When PdRuHfSi2 (I-4m2) is calculated with PET-OMat-S (machine-learned potential) (remark: without LO-TO splitting), the ω_max(Γ) is 548 1/cm.
When rock-salt SnSb is calculated with PBE (remark: without LO-TO splitting), the ω_max(Γ) is 73 1/cm.
We ran PBEsol on RuVSi (F-43m) (remark: without LO-TO splitting) and found that its ω_max(Γ) is 291 1/cm.
When NbTiMo2 (Cmmm) is calculated with PBEsol (remark: without LO-TO splitting), the ω_max(Γ) is 248 1/cm.
When CaO (+2.4% isotropic strain within the (001) plane) is calculated with PBEsol (remark: without LO-TO splitting), the ω_max(Γ) is 311 1/cm. When unstrained CaO (Fm-3m) is measured, the highest zone-centre phonon is 295 cm⁻¹ (infrared dielectric response).
We ran PBEsol on La2S3 (P-3m1) (remark: without LO-TO splitting) and found that its ω_max(Γ) is 268 1/cm.
We ran PBE on rock-salt TaC (Fm-3m) (+1.6% biaxial strain in the (001) plane) (remark: without LO-TO splitting) and found that its ω_max(Γ) is 567 1/cm.
When NaCl-type ScSb (+1% isotropic strain within the (110) plane) is calculated with r2SCAN (remark: without LO-TO splitting), the ω_max(Γ) is 209 1/cm.
When wurtzite CdSe (P63mc) (-1% biaxial strain in the (0001) plane) is calculated with PBEsol (remark: without LO-TO splitting), the ω_max(Γ) is 186 1/cm.
When Li2KSb (Fm-3m) is calculated with PET-OMAD-S (machine-learned potential) (remark: without LO-TO splitting), the ω_max(Γ) is 248 1/cm.
When TaTiSi (P3m1) is calculated with PBEsol (remark: without LO-TO splitting), the ω_max(Γ) is 367 1/cm.
We ran PET-MAD-S 1.6 (machine-learned potential) on PdTe2 (P-3m1) (+2.4% biaxial strain in the (0001) plane, other dimensions held) (remark: without LO-TO splitting) and found that its ω_max(Γ) is 169 1/cm.
When LiF (Fm-3m) (at 10 GPa) is calculated with PBE (remark: without LO-TO splitting), the ω_max(Γ) is 369 1/cm. Measurements on LiF (Fm-3m) at ambient pressure find a highest zone-centre phonon of 305.2 cm⁻¹.
We ran PBEsol on WMoCV (P3m1) (remark: without LO-TO splitting) and found that its ω_max(Γ) is 662 1/cm.
We ran r2SCAN on Nb2TaCN2 (P-6m2) (remark: without LO-TO splitting) and found that its ω_max(Γ) is 657 1/cm.
When AlB2-type NbB2 (P6/mmm) (uniaxially strained by +2% along [11-20], zero transverse strain) is calculated with PET-MAD-S 1.6 (machine-learned potential) (remark: without LO-TO splitting), the ω_max(Γ) is 753 1/cm.
We ran PBEsol on NbMo3N4 (P-6m2) (remark: without LO-TO splitting) and found that its ω_max(Γ) is 626 1/cm.
We ran PET-OMAD-S (machine-learned potential) on Sr2NH (R-3m) (remark: without LO-TO splitting) and found that its ω_max(Γ) is 715 1/cm.
When GaAs (+2.4% strain applied along the [110] axis) is calculated with GFN1-xTB (tight binding) (remark: without LO-TO splitting), the ω_max(Γ) is 214 1/cm. In the lab, unstrained GaAs (F-43m) shows a highest zone-centre phonon of 268.2 cm⁻¹ (far-infrared ellipsometry).
When ZnGeN2 (R-3m) ((0001) in-plane biaxial strain of -3.6%, no out-of-plane cell relaxation) is calculated with PBE (remark: without LO-TO splitting), the ω_max(Γ) is 657 1/cm. In experiments on unstrained ZnGeN2 (Pna21), the highest zone-centre phonon is 785.9 cm⁻¹ (single crystal, polarized micro-Raman).
We ran PBEsol on TiSiN (I41md) (remark: without LO-TO splitting) and found that its ω_max(Γ) is 659 1/cm.
We ran PBEsol on GaAl2ScN4 (R-3m) (remark: without LO-TO splitting) and found that its ω_max(Γ) is 757 1/cm.
We ran RPBE on lonsdaleite Si (remark: without LO-TO splitting) and found that its ω_max(Γ) is 494 1/cm. In the lab, it shows a highest zone-centre phonon of 516 cm⁻¹ (4-layer polytype, powder, Raman at room temperature).
When α-Ta2C (P-3m1) (-2.4% biaxial strain in the (0001) plane) is calculated with r2SCAN (remark: without LO-TO splitting), the ω_max(Γ) is 688 1/cm.
When PtRhMo2 (P4mm) is calculated with PBEsol (remark: without LO-TO splitting), the ω_max(Γ) is 270 1/cm.
When SnKP (P63mc) is calculated with PET-OMAD-S (machine-learned potential) (remark: without LO-TO splitting), the ω_max(Γ) is 302 1/cm.
We ran PET-OMAD-S (machine-learned potential) on PtCs2C2 (P-3m1) (remark: without LO-TO splitting) and found that its ω_max(Γ) is 1788 1/cm. When it is measured, the highest zone-centre phonon is 1835 cm⁻¹ (powder, Raman).
We ran PBEsol on VNb2CN2 (I4mm) (remark: without LO-TO splitting) and found that its ω_max(Γ) is 649 1/cm.
We ran PBEsol on AlScN2 (R-3m) (applied [0001]–[11-20] shear of +1.12%) (remark: without LO-TO splitting) and found that its ω_max(Γ) is 682 1/cm.
We ran PET-OMAD-S (machine-learned potential) on ZnCdSnTe3 (P3m1) (remark: without LO-TO splitting) and found that its ω_max(Γ) is 167 1/cm.
When AlTi3B (Pm-3m) is calculated with PBEsol (remark: without LO-TO splitting), the ω_max(Γ) is 722 1/cm.
We ran PBEsol on In2Cd (Fm-3m) (remark: without LO-TO splitting) and found that its ω_max(Γ) is 120 1/cm.